TaZr₄W₅ [P4/mmm, #123] | r²SCAN | bulk modulus B 179 GPa
CsAuHgTe₂ [Cmme, #67] | PBEsol | bulk modulus B 16 GPa
NbV₄Co [F4̄3m, #216] | r²SCAN (remark: doubtful) | bulk modulus B 178 GPa
CoPd5Ni6 [Pmm2] | EAM (force field) | bulk modulus B 152 GPa
lithium aluminum selenide [I4̄2d, #122] | SevenNet-0 (machine-learned potential) | bulk modulus B 35 GPa
half-Heusler NbIrGe | r²SCAN | bulk modulus B 205 GPa
MgCo₂In [P4/mmm, #123] | PBEsol | bulk modulus B 134 GPa
Zr2CoPd3Ge3 [Amm2] | SevenNet-l3i5 (machine-learned potential) (remark: doubtful: it relaxed to a cell whose proportions differ from the given one's by over 8%) | bulk modulus B 150 GPa
Mg3MnO4 [Pmmm] | rigid-ion Morse (force field) | bulk modulus B 156 GPa
EuNi₂Ga [P6₃/mmc, #194] | r²SCAN | bulk modulus B 73 GPa
Ti5NbIr6 [Immm] | SevenNet-l3i5 (machine-learned potential) | bulk modulus B 233 GPa
TaZnAl₂ [I4̄m2, #119] | PBEsol | bulk modulus B 136 GPa
copper(I) perrhenate [I4₁cd, #110] | r²SCAN | bulk modulus B 45 GPa [measured: bulk modulus 26 GPa (295 K, synchrotron X-ray diffraction in a diamond anvil cell with helium)]
Mg2Pd [Fm-3m] | CHGNet 0.3.0 (machine-learned potential) | bulk modulus B 45 GPa
HfTiAsSb [P6₃mc, #186] | PBEsol | bulk modulus B 108 GPa
RbNa₂Bi [Pmmn, #59] | PBEsol | bulk modulus B 12 GPa